Q: What does PET-OMat-S (machine-learned potential) give for orthorhombic SiGe (#51) (-1% biaxial strain in the (001) plane)?
A: The volume is 21.7 Å³/atom.

Q: What does PBE give for rhombohedral Cr2S3 (#148) (remark: not the ground state)?
A: The volume is 17.7 Å³/atom.

Q: What does PBE+D3(BJ) give for AlB7N8 (Imm2)?
A: The volume is 9.5 Å³/atom.

Task: estimate the PBEsol result for cubic perovskite SrCoO3 (+1% biaxial strain in the (111) plane).
Answer: volume 11.0 Å³/atom
Experimentally, unstrained SrCoO3 (Pm-3m) has a volume of 11.23 Å³/atom (diffraction).

Task: estimate the LDA result for tetragonal ZnSnS2 (#129) (at 2 GPa).
Answer: volume 21.2 Å³/atom

Task: estimate the PET-OMat-S (machine-learned potential) result for hexagonal InAlGe (#194).
Answer: volume 23.7 Å³/atom

Task: estimate the PBE result for cubic BaSrHfZrO6 (#216) (-2% biaxial strain in the (001) plane).
Answer: volume 14.2 Å³/atom

Task: estimate the PBE result for InScAl2O6 (P21/c).
Answer: volume 11.3 Å³/atom

Task: estimate the PBEsol result for Hf4CN2 (Cmme) (-1.6% biaxial strain in the (001) plane).
Answer: volume 13.0 Å³/atom

Task: estimate the MACE-MPA-0+D3(BJ) (machine-learned potential) result for In2GaAlO6 (Cm) (+0.5% biaxial strain in the (100) plane).
Answer: volume 11.9 Å³/atom

Task: estimate the r2SCAN result for TaWAl10 (P312) (-2.4% uniaxial strain along [11-20]).
Answer: volume 15.3 Å³/atom

Q: What does PET-MAD-S 1.6 (machine-learned potential) give for CaCu3Zn2 (Cmmm) (-3% biaxial strain in the (010) plane)?
A: The volume is 15.1 Å³/atom.

Q: What does PET-OMAD-S (machine-learned potential) give for rhombohedral InGa3O6 (#146) (-1.5% uniaxial strain along [0001])?
A: The volume is 10.3 Å³/atom.

Q: What does LDA give for tetragonal TiWO5 (#107) (at 8 GPa)?
A: The volume is 16.1 Å³/atom.

Task: estimate the PET-OMat-S (machine-learned potential) result for cubic LiMgPtSn (#216).
Answer: volume 17.0 Å³/atom
In the lab, it shows a volume of 16.36 Å³/atom (diffraction).

Q: What does PBE+U give for NaAgCrF6 (P321)?
A: The volume is 14.3 Å³/atom.